r²SCAN gives Mg2 Pb3 Se2 Te3 (space group Imm2) a hole mass (harmonic mean over directions) of 0.176 m_e.
HSE06 predicts that Ta2PtPd (space group Amm2) has a volume of 16.4 Å³/atom.
r²SCAN gives Cd1 In6 Y3 Zn2 (space group C2/m) (+2% [010] uniaxial strain, lateral dimensions fixed) a density of states within about 0.4 eV of the Fermi level of 0.345 states/eV per atom, an energy relative to the unstrained cell of 3.260 meV/atom and a uniaxial stress, positive in tension of 2.249 GPa.
RS-DDH gives Hf3TiO8 (space group C2/m) (-1.6% biaxial strain in the (001) plane) a computed band gap of 4.61 eV.
Measurements on In0.4Ga0.6As (alloy, F-43m) find a highest zone-centre phonon of 260 cm⁻¹ (far-infrared reflectivity). r²SCAN predicts that In2Ga3As5 (space group Imm2) (remark: without LO-TO splitting) has a highest zone-center phonon frequency of 259 cm-1.
PBEsol gives Ga1 Ge1 In1 Te3 (space group P3m1) a volume of 26.5 Å³/atom.
rVV10 gives F4 Nb1 (space group I4/mmm) (+1% uniaxial strain parallel to [100]) a volume of 13.5 Å³/atom.
rev-vdW-DF2 gives 3R-MoSSe (space group R3m) (under an applied pressure of 6 GPa) a volume of 17.4 Å³/atom.
r²SCAN predicts that Ba4 Ca1 S5 (space group I4/mmm) (remark: without LO-TO splitting) has a highest zone-center phonon frequency of 293 cm-1.
OFR2 predicts that Ca3 S8 Sn1 Sr3 (space group R-3m) (+1.5% uniaxial strain parallel to [11-20]) has a computed smallest direct gap of 1.235 eV.
PET-OMat-S (machine-learned potential) predicts that Ge1 Y2 (space group R-3m) (remark: doubtful: it relaxed to a cell whose proportions differ from the given one's by over 8%) has a lowest optical phonon at the zone centre (negative if imaginary) of 134.6 cm⁻¹.
PBEsol gives Al1 Au1 Ga2 Ge2 Sc3 (space group Amm2) a phonon-limited resistivity at 300 K of 81.9 μΩ cm.
LDA predicts that Ni2AuZn (space group Cmmm) (remark: doubtful: the average over energy may be far from the value at the Fermi level itself, and can even change the other way) has a density of states within about 0.2 eV of the Fermi level of 0.589 states/eV per atom.
HSE06 predicts that Fe5 Ge1 (space group Cmmm) has a formation energy of -0.10 eV/atom.
r²SCAN predicts that rhombohedral Al4C3 (space group R-3m) (-3% equibiaxial strain in (10-10)) has a strain normal to the (10-10) plane of 1.628 %.
r2SCAN+rVV10+SOC gives Ti4CN3 (space group I4/mmm) a formation energy of -1.82 eV/atom.
PET-OMat-S (machine-learned potential) gives Al1 As2 In3 Sb2 (space group P3m1) an elastic constant C44 of 17.89 GPa, a Poisson's ratio (Hill average) of 0.302, a Vickers hardness (empirical estimate) of 2.951 GPa, a longitudinal speed of sound in a polycrystal of 3.690 km/s, a transverse speed of sound in a polycrystal of 1.965 km/s and an elastic Debye temperature of 207.3 K.
r²SCAN gives Ir2 Sn2 Zn1 (space group P-3m1) (lattice fixed to that of MgIr2Sn2) (remark: without LO-TO splitting) a highest zone-center phonon frequency of 195 cm-1.
PET-OMat-S (machine-learned potential) gives VW (space group Fd-3m) a lowest optical phonon at the zone centre (negative if imaginary) of 178.8 cm⁻¹.
r²SCAN gives Ga1 Sr5 (space group P4/mmm) (lattice fixed to that of Ca5Ga) (remark: doubtful) a phonon-limited resistivity at 300 K of 111.1 μΩ cm.
PBEsol predicts that As2 Li4 Sr1 (space group R-3m) has a volume of 18.7 Å³/atom.
rMGGAC predicts that As4 Ge3 (space group P63/m) has a density of states within about 0.4 eV of the Fermi level of 0.189 states/eV per atom.
r²SCAN predicts that As1 B4 In1 P1 Sb3 (space group P1) has a static dielectric constant of 13.9.
PBEsol gives Cd1 Mg1 Te4 Zn2 (space group I-42m) a hole mass (harmonic mean over directions) of 0.205 m_e.
r²SCAN predicts that PdIn2SnBi (space group P3m1) has a lowest optical phonon at the zone centre (negative if imaginary) of 51.74 cm⁻¹.
PBEsol predicts that As2 Nb1 Ta1 (space group Pc) has a transverse speed of sound in a polycrystal of 3.191 km/s and an elastic Debye temperature of 410.1 K.
As measured, FeCo2In (Fm-3m) has a volume of 11.67 Å³/atom (diffraction). LDA gives full-Heusler FeCo2In a volume of 12.3 Å³/atom.
LDA predicts that VGeP (space group P4/nmm) (on the lattice of TaGeP) has a computed band gap of 0.00 eV.
rVV10 predicts that Hf2 Pt1 Se4 Te2 (space group P3m1) has a lowest optical phonon at the zone centre (negative if imaginary) of 18.39 cm⁻¹.
HISS+SOC predicts that Ge3 O8 Pb1 (space group R-3) has a volume of 9.2 Å³/atom.
PET-MAD-S 1.6 (machine-learned potential) gives RbAgSiF6 (space group P312) a formation energy of -2.93 eV/atom.
HSE06 predicts that Ba1 I6 Rb2 Sn1 (space group R3) has a volume of 51.7 Å³/atom.